DFT results

formula, symmetry, functional, result, expt.
trigonal Ag2Cl8Cs3Mn, "P-3m1, No. 164", HSE06, largest sphere-integrated Mn moment magnitude 4.17 Bohr magnetons, -
LiFeP2O7, P21, HSE06, largest sphere-integrated Fe moment magnitude 4.09 Bohr magnetons, "ordered moment = 4.6 μB (for Fe, at 1.5 K)"